Simulation summary

## monoclinic HfO2 [P21/c]
DFT-r2SCAN results
V/N: 11.5 Å³ per atom
experiment: volume = 11.53 Å³/atom (diffraction)

## Cu2InGaS4 [I-4]
DFT-r2SCAN results
V/N: 19.9 Å³ per atom

## Al3P2As [Imm2, #44], (100)-plane biaxial strain: +1%
GFN1-xTB (tight binding) results
V/N: 21.7 Å³ per atom

## Ru2Rh [P-6m2]
HSEsol results
V/N: 13.0 Å³ per atom

## Hf2Sn [Cmmm, #65], (100)-plane biaxial strain: -1%
PET-OMat-S (machine-learned potential) results
V/N: 21.7 Å³ per atom

## Ca10CuAg [I4/mmm, #139], (110)-plane biaxial strain: +2.4%
DFT-r2SCAN results
V/N: 37.5 Å³ per atom

## NaFeO3 [R-3c]
CHGNet 0.3.0 (machine-learned potential) results
remark: not the ground state
V/N: 11.0 Å³ per atom

## PdNi2Zn [P4/mmm]
MACE-MPA-0 (machine-learned potential) results
V/N: 12.7 Å³ per atom